Simulation summary

formula  space group  system  method  remark  result  experiment
Na2Mg2PBi  P4mm  -  GGA-PBEsol  -  shear modulus (Hill average) 17.98 GPa; Young's modulus (Hill average) 45.33 GPa; elastic constant C11 71.27 GPa; elastic constant C12 6.57 GPa; elastic constant C13 17.58 GPa  -
rhombohedral HfBaTe3  R-3c  -  r2SCAN meta-GGA  -  computed smallest direct gap 0.331 eV  -
rammelsbergite (NiAs2)  Pnnm  -  SCAN  -  density of states within about 0.2 eV of the Fermi level 0.352 states/eV per atom  -
Hf3VSi2  Cmmm  -  WC  doubtful: the average over energy may be far from the value at the Fermi level itself, and can even change the other way  density of states within about 0.4 eV of the Fermi level 0.702 states/eV per atom  -
monoclinic PbCs2I4  C2/m  -  MACE-MPA-0 (machine-learned potential)  without LO-TO splitting  top optical phonon 89 cm-1  -
cubic CoFeTaSi  F-43m  -  BEEF-vdW  -  elastic Debye temperature 399.5 K  -
rhombohedral TiZnSc2O6  R-3  -  SevenNet-0 (machine-learned potential)  -  volume 12 Å³/atom  -
triclinic MoHfWO6  P1  -  HSE06 hybrid DFT  not the ground state  net moment 0.2 μB/atom  -
monoclinic ordered GeS1.5Te0.5  Pm  -  HSE06+D3(BJ)  -  energy of formation -0.2 eV/atom  -
orthorhombic Ti2C (dititanium carbide)  Cmcm  lattice fixed to that of Ti2O  GGA-PBEsol  -  density of states within about 0.2 eV of the Fermi level 0.596 states/eV per atom; Drude plasma energy (mean over directions) 3.838 eV; resistivity times mean free path, ρλ (mean over directions) 11.59 10⁻¹⁶ Ω m²  -
open-framework silicon (Si24)  -  under +2.25% shear between [010] and [001]  HSE06 hybrid DFT  -  computed smallest direct gap 1.092 eV; energy relative to the unstrained cell 1.314 meV/atom; shear stress 0.865 GPa  unstrained Si (Cmcm): smallest direct gap 1.39 eV (powder, optical absorption edge)
rhombohedral Cd5ZnO6  R32  -  HSE06 hybrid DFT  doubtful: the cell and its end members may not have kept one structure  energy of mixing from CdO and ZnO in the P63/mmc structure 21.71 meV/atom  -
CdHgS2  P-4m2  -  HSE06 hybrid DFT  -  computed smallest direct gap 1.143 eV  -
tetragonal SnNi6Ta  P4/mmm  -  BEEF-vdW  -  energy of formation -0.3 eV/atom  -
monoclinic Bi6In3CaSr2  C2/m  -  HSE06 hybrid DFT  -  density of states within about 0.4 eV of the Fermi level 0.386 states/eV per atom  -
rhombohedral TaLu6O12  R-3  -  HSE03  -  computed band gap 0.0 eV  -